ordered Ta0.5Nb0.5Ru(110) slab in P4/mmm, tetragonal, 4.3-Å-thick slab
functional: DFT-r2SCAN
remark: doubtful: it includes the strain energy of another functional's geometry
E_surf: 2.51 J m-2

TiCuO2 in R-3m, rhombohedral
functional: DFT-PBE
average DOS within approximately ±0.2 eV of the Fermi level: 0.622 states/eV per atom
average Fermi velocity: 2.761 10⁵ m/s

Bi2Li2Se3S(100) slab in Imm2, orthorhombic, 5.6-Å-thick slab
functional: RPBE
ionization potential: 4.73 eV

hexagonal Na3P in P63/mmc, (0001) surface, 4.4 Å film
functional: HSE03
electron affinity (EA): 2.01 eV

rutile GeO2 in P42/mnm, (001) surface, 7.3 Å film
functional: DFT-PBEsol
electron affinity (EA): 6.63 eV

In2SiGeO7 in Imma, orthorhombic
functional: PBE+D3(BJ)
directionally averaged hole effective mass (harmonic mean): 4.375 m_0

rutile titanium dioxide(001) slab, 7.4-Å-thick slab
functional: GLLB-SC
theoretical band gap E_g: 3.37 eV
experiment: bulk TiO2 (rutile, P42/mnm): band gap 3.0 eV (direct)

spinel cadmium gallate in Fd-3m, cubic, neutral cadmium vacancy (V_Cd), 28-atom supercell, referenced to the pure elements
functional: MACE-MPA-0+D3(BJ) (machine-learned potential)
formation energy: 5.15 eV

L10 PdPt in P4/mmm, (110) surface, 5.8 Å film
functional: rev-vdW-DF2
average DOS within approximately ±0.2 eV of the Fermi level: 1.946 states/eV per atom

MgHgSeTe in R3m
functional: DFT-PBEsol
bulk modulus B_0: 43 GPa

ZrHf2C3(10-10) slab in P-3m1, trigonal, 5.7-Å-thick slab
functional: DFT-PBEsol
electron work function: 4.11 eV

MgZn2O3 in P3m1
functional: PBE+U
theoretical largest spacing between adjacent energy levels near the Fermi level: 2.147 eV
theoretical energy separation between the highest filled and lowest empty states: 2.147 eV
experiment: MgZn2O3 (alloy, P63mc): band gap 3.99 eV (film, optical transmission)

PtIrSi2 in P21/m, monoclinic, silver-for-iridium substitution (Ag_Ir), 1 out of 8
functional: DFT-PBEsol
substitutional energy: 2.32 eV

Sc2AlN3 in I4/mmm
functional: DFT-PBE
mean atomic volume: 10.6 Å³/atom

SnPbO2 in P4mm, tetragonal, ultrathin sheet, 2 layers thick
functional: rev-vdW-DF2
cleavage energy: 0.56 J m-2

VNb, film, in (100) orientation,, thickness of about 8 Å, with substitution of the outermost V by W
functional: DFT-PBE
remark: doubtful
average distance from each atom to its closest neighbor: 2.604 Å
thickness excluding van der Waals radii: 6.356 Å
distance from a substituted site to the nearest host atom in the film: 2.542 Å

Cu4OS in P-43m, cubic
functional: DFT-HSE06
theoretical band gap E_g: 2.36 eV

alpha-cesium chloride(110) slab in Pm-3m, cubic, 11.5-Å-thick slab
functional: DFT-PBEsol
E_surf: 0.17 J m-2

AuPd(11-20) slab in R-3m, rhombohedral, 7.0-Å-thick slab
functional: rSCAN
average DOS within approximately ±0.2 eV of the Fermi level: 0.615 states/eV per atom

Al4PSb2As in Pmm2, orthorhombic
functional: PET-OMAD-S (machine-learned potential)
longitudinal wave velocity of the polycrystalline aggregate: 5.254 km s⁻¹
transverse wave speed c_T in a polycrystalline solid: 2.932 km s⁻¹
elastic Debye temperature θ_D: 331.7 K

wurtzite aluminum nitride(10-10) slab in P63mc, hexagonal, 10.8-Å-thick slab
functional: SCAN
remark: doubtful: it includes the strain energy of another functional's geometry
E_surf: 2.43 J m-2

2H β-gallium selenide, ultrathin sheet, 1L
functional: HSE06@PBE
ionization potential: 6.29 eV
experiment: GaSe (phase not stated): ionisation energy 5.4 eV

ordered Mg0.25Zn0.75O(010) slab in Amm2, orthorhombic, 3.8-Å-thick slab
functional: DFT (LDA)
remark: doubtful: the cell's symmetry or starting geometry may have kept it from a lower structure
average distance from each atom to its closest neighbor: 1.885 Å
film thickness measured between the outermost atomic centers: 2.693 Å
smallest interatomic separation: 1.841 Å

NaCl-type strontium sulfide(001) slab, 12.1-Å-thick slab
functional: DFT-PBE
electron affinity (EA): 1.98 eV